DFT results

We ran DFT-PBEsol on Mn2Pt (P-3m1) (at 20 GPa) and found that its lattice constant a is 4.098 Å, its lattice constant c is 5.056 Å, its mass density is 13.77 g/cm³, its average nearest-neighbor distance is 2.472 Å and its d_avg (Mn site to first-shell neighbours) is 2.614 Å.
When orthorhombic CuHg2InS4 (Pmn2_1, orthorhombic) is calculated with DFT-r2SCAN, the lattice constant a is 8.024 Å, the unit-cell parameter b is 7.057 Å, the lattice constant c is 6.650 Å, the mass density is 6.243 g/cm³ and the average nearest-neighbor distance is 2.390 Å.
When CoPt3GeSi3 (Pm) (-2.4% biaxial strain in the (010) plane) is calculated with DFT-r2SCAN, the lattice constant a is 5.290 Å, the unit-cell parameter b is 3.657 Å, the lattice constant c is 5.867 Å, the mass density is 11.72 g/cm³, the average nearest-neighbor distance is 2.348 Å and the smallest first-neighbour distance of cobalt is 2.315 Å.
We ran DFT-r2SCAN on tetragonal K2GeCl6 (I4/m, tetragonal) and found that its lattice constant a is 6.875 Å, its lattice constant c is 9.879 Å, its mass density is 2.586 g/cm³ and its average nearest-neighbor distance is 2.533 Å.
When tetragonal SrMg2Ag4 (I4/mmm, tetragonal) (uniaxial [110] strain of +1%) is calculated with DFT-r2SCAN, the lattice constant a is 7.253 Å, the lattice constant c is 5.681 Å, the mass density is 6.309 g/cm³, the average nearest-neighbor distance is 2.860 Å, the smallest first-neighbour distance of silver is 2.802 Å and the maximum first-shell Ag–neighbour separation r_max is 3.477 Å.
We ran DFT-HSE06 on a free-standing 2D crystal of ordered SnS1.5Se0.5 and found that its lattice constant a is 3.700 Å, its unit-cell parameter b is 12.79 Å, its average nearest-neighbor distance is 2.583 Å and its thickness d from the bottommost to the topmost atom is 3.309 Å.
We ran DFT-r2SCAN on Ru5Rh (C2/m) (-1.2% biaxial strain in the (001) plane) and found that its lattice constant a is 9.625 Å, its unit-cell parameter b is 2.669 Å, its lattice constant c is 12.79 Å, its mass density is 12.64 g/cm³, its average nearest-neighbor distance is 2.602 Å and its smallest first-neighbour distance of rhodium is 2.593 Å.
Measurements on unstrained Cu2CdGeTe4 (tetragonal, I-42m) find a = 6.127 Å (X-ray diffraction) and a density of 6.05 g/cm³. We ran DFT-r2SCAN on stannite-type Cu2CdGeTe4 (uniaxial [001] strain of +1%) and found that its lattice constant a is 6.161 Å, its lattice constant c is 12.12 Å, its mass density is 5.941 g/cm³, its average nearest-neighbor distance is 2.616 Å, its smallest first-neighbour distance of cadmium is 2.841 Å and its maximum first-shell Cd–neighbour separation r_max is 2.841 Å.
In experiments on KAuCl4 (P21/c), a = 8.619, b = 6.35, c = 12.169 Å (178 K, X-ray diffraction, on the paper's own axes). In experiments on unstrained KAuCl4 (monoclinic, P21/c), the density is 3.75 g/cm³. We ran DFT-r2SCAN on KAuCl4 (P21/c) (+0.8% uniaxial strain along [010]) and found that its lattice constant a is 8.702 Å, its unit-cell parameter b is 6.437 Å, its lattice constant c is 12.21 Å, its mass density is 3.689 g/cm³, its average nearest-neighbor distance is 2.447 Å and its smallest first-neighbour distance of potassium is 3.177 Å.
When monoclinic HgAsP (C2, monoclinic) (uniaxial [010] strain of -1.2%) is calculated with DFT-PBEsol, the lattice constant a is 6.974 Å, the unit-cell parameter b is 5.468 Å, the lattice constant c is 6.904 Å, the mass density is 7.981 g/cm³, the average nearest-neighbor distance is 2.470 Å and the smallest first-neighbour distance of mercury is 2.747 Å.
We ran DFT-PBEsol on Gd3S2F4 (I4/mmm) and found that its lattice constant a is 3.869 Å, its lattice constant c is 19.34 Å, its mass density is 7.017 g/cm³, its average nearest-neighbor distance is 2.506 Å, its smallest first-neighbour distance of gadolinium is 2.336 Å and its maximum first-shell Gd–neighbour separation r_max is 2.801 Å.
As measured, S (S8 molecular solid, Fddd) has a density of 2.07 g/cm³ (298 K). We ran HSE06+D3 on monoclinic elemental sulfur (P2_1/c, monoclinic) and found that its lattice constant a is 10.80 Å, its unit-cell parameter b is 7.474 Å, its lattice constant c is 16.25 Å, its mass density is 1.899 g/cm³, its average nearest-neighbor distance is 2.034 Å and its lattice parameter β (conventional cell) is 129.7 °.